Calculated properties

PET-OMAD-S (machine-learned potential) gives BaLaNiO4 (No. 63) a Debye characteristic temperature from elastic data of 374.1 K. When BaLaNiO4 (tetragonal K2NiF4 type, I4/mmm) is measured, the Debye temperature is 327 K (ceramic, calorimetric, low-temperature specific heat below 16 K).

r2SCAN predicts that the neutral point defect Vac_Al (site 3 of 3) in In4Al3P5Sb2 (No. 8) (42-atom host supercell) (remark: doubtful) has a total spin magnetic moment of the cell of 0.411 μ_B and a highest spin magnetic moment among all atomic sites of 0.076 μ_B.

SOGGA gives a (11-20) slab of RhPtCu2 (No. 160) (film 8.0 angstroms in thickness) (remark: doubtful: it includes the strain energy of another functional's geometry) a surface formation energy of 2.4 J/m^2.

PBEsol gives As substituting for S in a sheet of HfS2 (1 in 24) (remark: doubtful) a substitutional energy of 2.9 eV.

GAM gives the point defect Pd_Ir in Hf2IrAl3 (No. 194) (substituted fraction x = 1/6) a substitutional energy of 0.5 eV.

r2SCAN predicts that Ag substituting for In in zinc-blende InAs (F-43m) (1 in 16) (remark: doubtful) has a substitutional energy of 2.0 eV.

PBEsol predicts that CdSnCl6 (R-3) has an E_form of -1.0 eV/atom.

AM05 predicts that a (100) slab of TiRhPtZn (No. 119) (film 6.0 angstroms in thickness) has a work function Φ of 4.2 eV.

r2SCAN gives the point defect Os_Fe (site 1 of 2) in Fe3O4 (No. 63) (substituted fraction x = 1/18) (remark: not the ground state; doubtful: the average over energy may be far from the value at the Fermi level itself, and can even change the other way) an average DOS within approximately ±0.4 eV of the Fermi level of 0.335 states/eV per atom.

HISS predicts that V substituting for Ge in orthorhombic CuGeO3 (Pmma) (1 in 8) (remark: not the ground state; doubtful) has a theoretical max. energy gap near E_F of 3.542 eV. Experiment gives undoped CuGeO3 (orthorhombic chain germanate, Pmma) a band gap of 3.5 eV (optical absorption).

WC predicts that GaAlBAs3 (No. 8) has a theoretical bandgap energy of 0.6 eV.

HSEsol gives a (010) film of FeCo2B (about 10 Å thick) (remark: doubtful) a work function Φ of 4.0 eV.

BEEF-vdW predicts that the neutral point defect Vac_Ru (11-fold site) in CaRu6P4 (No. 187) (33-atom host supercell) has an average DOS within approximately ±0.4 eV of the Fermi level of 0.614 states/eV per atom.

r2SCAN gives a (100) slab of AgInS2 (No. 31) (film 6.2 angstroms in thickness) a surface formation energy of 0.4 J/m^2.

HISS gives the neutral point defect Mg_Pd (6-fold site) in MgZrPd (No. 157) (27-atom host supercell) (remark: doubtful: the average over energy may be far from the value at the Fermi level itself, and can even change the other way) an average DOS within approximately ±0.4 eV of the Fermi level of 0.621 states/eV per atom.

PBEsol gives Ta11Ru (No. 71) a B_0 of 217 GPa.